Calculated properties

A sheet of Fe2PCl [P4mm] (1 layer) was studied in rev-vdW-DF2 (remark: doubtful), where its electron work function equals 5.68 eV. Within PBE, SnGe4Se2Te3 [Cm] (remark: doubtful: it includes the strain energy of another functional's geometry) is found to have a formation enthalpy of -0.16 eV/atom. A 2D sheet of CdPTe3 [R-3, #148] (2 monolayers) was studied in rev-vdW-DF2, where its nearest-neighbor distance averaged over all atoms equals 2.544 Å, its thickness excluding van der Waals radii equals 10.69 Å and its avg. interlayer spacing equals 6.944 Å. SnSi2Ge3 [P3m1, #156] was studied in r2SCAN (remark: doubtful: the gap is so narrow that the bands may be crossed or inverted), where its theoretical Eg equals 0.13 eV. Within PBEsol, the point defect H_i^{×} in WB4 [Immm, #71] (supercell size: 40 atoms) is found to have a maximum host-atom displacement of 0.096 Å. Within PBE, a (100)-oriented ordered InAs0.5Sb0.5 surface [Pmn21, #31] (4.5 Å slab) is found to have an E_vac − E_VBM of 4.96 eV. a (100)-oriented CaCdF4 surface [Pmmn, #59] (3.9 Å slab) was studied in PBE, where its electron affinity (EA) equals 3.40 eV. ordered AlAs0.5P0.25Sb0.25 [Pm, #6] was studied in GW (G0W0@PBE), where its theoretical Eg equals 1.39 eV. The point defect Si_i^{×} in Si [P-3m1, #164] (supercell size: 36 atoms) was studied in PBE (remark: doubtful), where its net μ_spin per cell equals 0.126 μ_B and its largest single-site spin moment (m_max) equals 0.011 μ_B. Within PBE, the point defect Vac_V^{×} in wolframite-type InVO4 [P2/c, #13] (supercell size: 24 atoms) is found to have an average outward relaxation of the first-neighbor shell around the defect of 0.303 Å and a maximum host-atom displacement of 0.443 Å. Within PBE, ZrSn2GeSi2N8 [Pm] is found to have an average nearest-neighbor distance around Sn (CN = 4) of 2.045 Å and an average nearest-neighbor distance around Zr (CN = 4) of 2.070 Å. A neutral Ga interstitial in Ga4TeSe2S [P3m1] (48-atom cell) was studied in PBE+D3(BJ), where its theoretical largest Eg near the Fermi energy equals 0.421 eV and its theoretical HOMO-LUMO gap equals 0.000 eV. Within BLYP, Al2NP [P3m1, #156] is found to have a formation enthalpy of -0.94 eV/atom. Within PBE0@PBE, a 2D sheet of 10H-PbI2 [P3m1, #156] (1L) is found to have an E_vac − E_VBM of 7.22 eV. a (100)-oriented Hg3In surface [Pmmn, #59] (5.7 Å slab) was studied in PBE, where its surface energy γ equals 0.18 J m⁻². The point defect V_S^{×} in a sheet of WS2 (supercell size: 36 atoms) was studied in HSE06, where its electron affinity (EA) equals 4.21 eV. Within PBE, the point defect Br_Se in ordered CdS0.5Se0.5 [R-3m, #166] (Br doping level: 25%) is found to have a unit-cell parameter a of 3.987 Å, a unit cell dimension c of 19.61 Å, a mean distance between the dopant and its 6 nearest neighbours of 2.955 Å and a relative change in mean atomic volume of 2.025 %. Within PBEsol, a (100)-oriented alpha-PbO2 surface [Pbcn, #60] (5.1 Å slab) is found to have a surface energy γ of 1.08 J m⁻². Within LDA, a 2D sheet of PbBr2 [P63mc, #186] (2 monolayers) is found to have an energy of cleavage of 0.13 J m⁻². When AlN (F-43m) is measured, the smallest direct gap is 5.93 eV (film, spectroscopic ellipsometry). Within PBEsol+D3, a (001)-oriented B1 AlN surface (10.1 Å slab) is found to have a theoretical minimum vertical band gap of 3.604 eV. As measured, Th2Ag (I4/mcm) has a volume of 28.06 Å³/atom (diffraction). Within PBEsol, Th2Ag [I4/mcm, #140] is found to have a cell volume per atom of 26.8 Å³/atom. As measured, bulk Nb (Im-3m) has a band gap of 0 eV (a metal, no gap). Within optB86b-vdW, a (001)-oriented Nb surface (6.6 Å slab) is found to have a theoretical Eg of 0.00 eV. Within r2SCAN, a (110)-oriented ordered Rb0.5Na0.5F surface [P4/mmm, #123] (5.3 Å slab) is found to have a nearest-neighbor distance averaged over all atoms of 2.411 Å, a slab thickness between the outermost nuclei of 3.134 Å and a minimum interatomic distance of 2.164 Å. Within r2SCAN, Pb substituting for Hf in Hf2Zr2C3N [R-3m] (1 in 8) is found to have a substitution energy of 7.76 eV.